DFT results

1. Pt₃V [#221], -0.5% equibiaxial strain in (111): MEAM (force field) energy relative to the unstrained cell 0.947 meV/atom, mean in-plane stress, positive in tension -2.137 GPa
2. WHfTe4, sheet, +0.5% biaxial strain in its plane: HSEsol work function 5.45 eV
3. PbSe [#63]: HSE06 theoretical band gap 1.26 eV; vs measured: PbSe (phase not stated): band gap = 0.26 eV (direct, at L point)
4. Sb2SSeTe [R3m], +1.5% biaxial strain in the (0001) plane, other dimensions held: MACE-MPA-0+D3(BJ) (machine-learned potential) lowest optical phonon at the zone centre (negative if imaginary) 54.09 cm⁻¹
5. GeZrO₄ [#11]: PBE mean distance from the Ge site to its 4 nearest neighbours 1.856 Å
6. Ge2Ga2Te5 [P-3m1]: rev-vdW-DF2 density of states within about 0.2 eV of the Fermi level 0.407 states/eV per atom
7. Li4Cl3Br [Cmmm], -3% uniaxial strain along [100], other dimensions held: PET-OMAD-S (machine-learned potential) lowest optical phonon at the zone centre (negative if imaginary) 95.97 cm⁻¹
8. Zr₃O [#155]: LDA volume 17.0 Å³ per atom; vs measured: Zr3O (R-3c): volume = 17.83 Å³/atom (diffraction)
9. CoCaO₂ [#123], uniaxially strained by +0.8% along [100]: PBE density of states at the Fermi level 0.769 states/eV per atom, mean Fermi velocity 2.776 10⁵ m/s, spin polarisation near the Fermi level -76.91 %, largest spin moment on one atom 1.805 μB, energy relative to the unstrained cell 0.377 meV/atom, uniaxial stress, positive in tension 1.339 GPa
10. TcN [#194], +1.2% equibiaxial strain in (0001): PBE theoretical band gap 0.00 eV
11. Zr₃HfO₈ [#6], -2.4% equibiaxial strain in (001): LDA hole mass (harmonic mean over directions) 1.899 m_e
12. Bi₂Cd₂S₄IBr [#8], +2.4% equibiaxial strain in (001): optB88-vdW hole mass (harmonic mean over directions) 1.247 m_e
13. Sn4SSeTe2, sheet, on the lattice of Ge4SSeTe2: rev-vdW-DF2 density of states within about 0.2 eV of the Fermi level 0.143 states/eV per atom
14. PtNi [#156], -1.6% equibiaxial strain in (11-20): PBE strain normal to the (11-20) plane 1.531 %
15. ZrLa₂PbO₆ [#155]: rSCAN (remark: doubtful: it includes the strain energy of another functional's geometry) formation energy -2.94 eV per atom
16. AlN [#225], +2% uniaxial deformation along [111], cell otherwise fixed: MEAM (force field) (remark: without LO-TO splitting) highest zone-center phonon 418 cm⁻¹; vs measured: AlN (F-43m): highest zone-centre phonon = 646 cm⁻¹ (film, infrared spectroscopic ellipsometry)